According to r2SCAN+rVV10, Cs2La10Co2I17 (space group C2/m) has a magnetic moment of 0.00 Bohr magnetons per atom. At the r2SCAN meta-GGA level, Sc2TiNbGe2 (space group P-4m2) shows a magnetic moment of 0.09 Bohr magnetons per atom. According to r2SCAN+U+rVV10, MnZrCl6 (space group R-3) has a magnetic moment of 0.00 Bohr magnetons per atom. At the r2SCAN+U level, TlMnO3 (space group C2/c) shows a magnetic moment of 0.00 Bohr magnetons per atom. At the r2SCAN meta-GGA level, NbFe4Zn (space group F-43m) shows a magnetic moment of 1.20 Bohr magnetons per atom. At the r2SCAN+U level, Rb2LiFeF6 (space group Fm-3m) shows a magnetic moment of 0.00 Bohr magnetons per atom. At the r2SCAN meta-GGA level, NiAuSe2 (space group P63/mmc) shows a magnetic moment of 0.00 Bohr magnetons per atom. According to r2SCAN+rVV10, C5H9N2O8Yb (space group C2221) has a magnetic moment of 0.04 Bohr magnetons per atom. At the r2SCAN+rVV10 level, C5H5CuN3O5 (space group Pnma) shows a magnetic moment of 0.00 Bohr magnetons per atom. At the r2SCAN meta-GGA level, MoCr3B4 (space group Imm2) shows a magnetic moment of 0.00 Bohr magnetons per atom. At the r2SCAN meta-GGA level, Pd5Pt4Au (space group P4/mmm) shows a magnetic moment of 0.24 Bohr magnetons per atom. At the r2SCAN meta-GGA level, Co2FeGe (space group P4/mmm) shows a magnetic moment of 1.51 Bohr magnetons per atom. In the lab, Co2FeGe (full-Heusler, Fm-3m) shows a saturation moment per atom of 1.385 μB.